Task: estimate the DFT-LDA result for ordered ZnGe0.5Si0.5N2 in Pc ((010) biaxial strain, ε = +1.5%).
Answer: theoretical direct gap E_g,dir 2.592 eV

Task: estimate the PET-MAD-S 1.6 (machine-learned potential) result for NaCl-type InP.
Answer: bulk elastic modulus 78 GPa
Experimentally, it has a bulk modulus of 130 GPa (NaCl, high-pressure phase, extrapolated to zero pressure, ADXD).

Q: What does PET-OMat-S (machine-learned potential) give for MnNbP2 in P-3m1?
A: The elastic stiffness constant C44 is 169.2 GPa, the Poisson's ratio (Voigt–Reuss–Hill average) is 0.234, the v_L (polycrystal) is 6.628 km s⁻¹, the aggregate shear-wave velocity V_S is 3.908 km s⁻¹ and the Θ_D (elastic) is 525.9 K.

Q: What does DFT (PBEsol) give for B2 RuAl in Pm-3m?
A: The elastic stiffness constant C44 is 138.7 GPa, the Poisson's ratio (Voigt–Reuss–Hill average) is 0.275, the v_L (polycrystal) is 6.797 km s⁻¹, the aggregate shear-wave velocity V_S is 3.790 km s⁻¹ and the Θ_D (elastic) is 530.6 K.
Experimentally, RuAl (Pm-3m) has a Poisson's ratio of 0.28 (polycrystal, experimental column of Table 8).

Task: estimate the DFT-LDA result for TiCo in Pm-3m (+0.75% biaxial strain in the (001) plane) (remark: doubtful).
Answer: magnetization M 0.00 μB/atom

Q: What does PET-MAD-S 1.6 (machine-learned potential) give for ordered Hf0.5Ti0.5N in Pmmn (4.5 GPa)?
A: The mean atomic volume is 10.3 A^3/atom.

Task: estimate the GLLB-SC result for PbGe3Se4 in Pm (-1.5% biaxial strain in the (001) plane).
Answer: theoretical VBM–CBM gap 0.99 eV

Task: estimate the LDA (VWN) result for CdPbSTe in P3m1.
Answer: theoretical VBM–CBM gap 0.57 eV

Q: What does DFT (PBE) give for Ca3Al2N4 in C2/c?
A: The shortest Al–neighbor distance in the first coordination shell is 1.906 Å and the first-shell Al bond distance (max.) is 1.981 Å.

Q: What does r2SCAN meta-GGA give for titanium vanadium silicide (Ti3VSi8) in Amm2 ((001)-plane biaxial strain: -2.4%, cell clamped out of plane)?
A: The mean distance to the closest neighbouring atom is 2.427 Å, the shortest Ti–neighbor distance in the first coordination shell is 2.495 Å and the first-shell Ti bond distance (max.) is 2.784 Å.

Q: What does r2SCAN meta-GGA give for sodium copper sulfide (NaCuS) in P4/nmm ((001) biaxial strain, ε = +3%)?
A: The theoretical direct gap E_g,dir is 0.775 eV.

Q: What does DFT (PBEsol) give for MnFe2Ni3 in C2/m?
A: The shortest Fe–neighbor distance in the first coordination shell is 2.420 Å and the first-shell Fe bond distance (max.) is 2.521 Å.

Task: estimate the GFN1-xTB (tight binding) result for In7P5As2 in R3m (uniaxial [0001] strain of -2.4%).
Answer: E(ε) − E(0) 3.684 meV/atom and applied uniaxial stress (σ > 0 for tension) -1.790 GPa

Task: estimate the PBE+D3(BJ) result for ordered In0.5Ga0.5Se in P63mc.
Answer: mean atomic volume 26.8 A^3/atom

Task: estimate the MACE-MPA-0+D3(BJ) (machine-learned potential) result for yttrium indium aluminum oxide (YIn2AlO6) in R3 (uniaxial [0001] strain of +1.6%).
Answer: mean atomic volume 12.3 A^3/atom

Task: estimate the DFT (PBEsol) result for lead cadmium sulfide (PbCdS2) in R-3m (constrained to the PbZnS2 lattice).
Answer: elastic stiffness constant C33 143.9 GPa, elastic stiffness constant C44 53.46 GPa, Poisson's ratio (Voigt–Reuss–Hill average) 0.360, v_L (polycrystal) 4.502 km s⁻¹, aggregate shear-wave velocity V_S 2.107 km s⁻¹ and Θ_D (elastic) 258.7 K

Q: What does PET-OMat-S (machine-learned potential) give for yttrium aluminum gallium nitride (YAl3Ga2N6) in P3m1?
A: The mean atomic volume is 9.9 A^3/atom.

Q: What does PW91 give for epsilon-ZrH2 in I4/mmm (12 GPa)?
A: The DOS within ~0.2 eV of E_F is 0.173 states/eV per atom.

Task: estimate the r2SCAN+SOC result for the Li-Mg-Sn compound LiMgSn in P63/mmc (constrained to the LiHgSn lattice) (remark: doubtful).
Answer: DOS within ~0.2 eV of E_F 0.332 states/eV per atom

Q: What does Tersoff (force field) give for ordered Ge0.375Si0.625 in Cm (uniaxial [100] strain of +3%)?
A: The E(ε) − E(0) is 9.241 meV/atom and the applied uniaxial stress (σ > 0 for tension) is 4.670 GPa.

Q: What does DFT (PBEsol) give for the Pd-Fe-Pt compound Pd4FePt3 in I4/mmm?
A: The mean atomic volume is 14.5 A^3/atom.

Q: What does DFT (PBE) give for CSi2O6 in C222?
A: The mean atomic volume is 11.8 A^3/atom.

Q: What does r2SCAN+D3(BJ) give for LiBGeO4 in I-4 ((001) biaxial strain, ε = +1.2%) (remark: doubtful)?
A: The directional harmonic mean hole mass ⟨1/m_h*⟩⁻¹ is 4.233 m0.

Task: estimate the rVV10 result for tetragonal perovskite PbTiO3.
Answer: theoretical VBM–CBM gap 1.93 eV

Task: estimate the RPBE result for strontium gold arsenide (SrAuAs) in P63/mmc ((10-10) biaxial strain, ε = +3%) (remark: doubtful: the k-mesh, or the interpolation on it, may be too coarse).
Answer: lowest optical-branch frequency at the BZ center (negative for an imaginary mode) 37.46 1/cm

Task: estimate the DFT (PBE) result for spinel CdIn2O4 in Fd-3m ((110) biaxial strain, ε = -3%).
Answer: E(ε) − E(0) 16.36 meV/atom and average in-plane stress (tensile positive) -5.990 GPa

Task: estimate the rSCAN result for zincblende GaAs in F-43m.
Answer: mean atomic volume 22.7 A^3/atom
Experiment gives GaAs (F-43m) a volume of 22.59 Å³/atom (diffraction).

Q: What does DFT (PBEsol) give for chalcopyrite MgSnAs2?
A: The mean atomic volume is 27.5 A^3/atom.

Task: estimate the r2SCAN meta-GGA result for ordered Cd0.5Hg0.5S in Cm (uniaxial [100] strain of +1%).
Answer: first-shell Cd bond distance (max.) 2.558 Å and mean lateral strain ε_lat -0.373 %

Q: What does DFT (PBE) give for NaCl-type LuN (remark: doubtful; without LO-TO splitting)?
A: The highest-frequency Γ mode without LO–TO splitting is 207 1/cm.
In experiments on LuN (Fm-3m), the highest zone-centre phonon is 273 cm⁻¹ (film, far-infrared FTIR).

Q: What does DFT-LDA give for a nanosheet of ordered AlSe0.5S0.5 (under an in-plane biaxial strain of +1%)?
A: The lowest optical-branch frequency at the BZ center (negative for an imaginary mode) is 72.98 1/cm.

Q: What does vdW-DF-C09 give for TiTa2Al9 in Fmmm (+1% biaxial strain in the (001) plane)?
A: The DOS within ~0.4 eV of E_F is 0.267 states/eV per atom.